DFT results

Eu₂HgBi [Fm3̄m]
functional: DFT-PBE
theoretical density: 9.489 g/cc
average nearest-neighbor distance: 3.436 angstrom
lattice parameter a: 7.934 angstrom
avg. NN distance at the Bi site (8 neighbors): 3.436 angstrom

NaGa₄ [I4/mmm], -0.5% [001] uniaxial strain
functional: DFT-PBEsol
lattice parameter a: 4.217 angstrom
c-axis lattice parameter: 11.16 angstrom
theoretical density: 5.050 g/cc
average nearest-neighbor distance: 2.682 angstrom
min. Ga–1NN distance: 2.472 angstrom
longest Ga–neighbour distance in the first coordination sphere: 2.620 angstrom
experiment: unstrained NaGa4 (I4/mmm): a = 4.223, c = 11.19 Å (diffraction)

Bi₂SeTe₂ [C2/m]
functional: DFT (LDA)
V/N: 30.4 Å3/atom

BaMg₂PAs [P4mm]
functional: WC
hole conductivity effective mass (directional harmonic mean): 0.521 mₑ

indium nitride (InN) [F4̄3m], pressurized to 3 GPa
functional: DFT-PBE
polycrystalline shear modulus in the Voigt-Reuss-Hill approximation: 51.22 GPa
Hill-averaged Young's modulus: 136.4 GPa
ΔH relative to the wurtzite (B4) phase: 10.16 meV per atom

Mn₂CoNi [Pmmm], +2% biaxial strain parallel to (001)
functional: DFT-PBE
calculated energy band gap: 0.00 eV

Mg3Zn4O7 [R3m], R3m order with 14% unlike pairs
functional: MACE-MPA-0 (machine-learned potential)
energy relative to the R3m ordering with 29% unlike pairs: 3.277 meV per atom

In₂GeSiO₇ [Cm], -1.5% [100] uniaxial strain
functional: PBE0@PBE
calculated smallest valence-to-conduction band gap at the same k-point: 5.099 eV

anatase hafnium oxide [I4₁/amd]
functional: DFT-PBE
remark: without LO-TO splitting
maximum zone-center phonon frequency (no LO-TO splitting): 639 cm⁻¹
experiment: HfO2 (P21/c): highest zone-centre phonon 773 cm⁻¹ (Raman scattering)

La₄AgAuCu₂Se₈ [P2], -1.5% [010] uniaxial strain
functional: PBE+D3(BJ)
calculated energy band gap: 0.98 eV

trigonal lithium hexafluorozirconate
functional: DFT-PBE
total (electronic + ionic) dielectric constant: 10.3

lithium lead iodide (LiPbI₃) [Pm3̄m]
functional: DFT-PBE
remark: doubtful
average high-frequency dielectric constant: 5.356
n∞ (orientational average): 2.314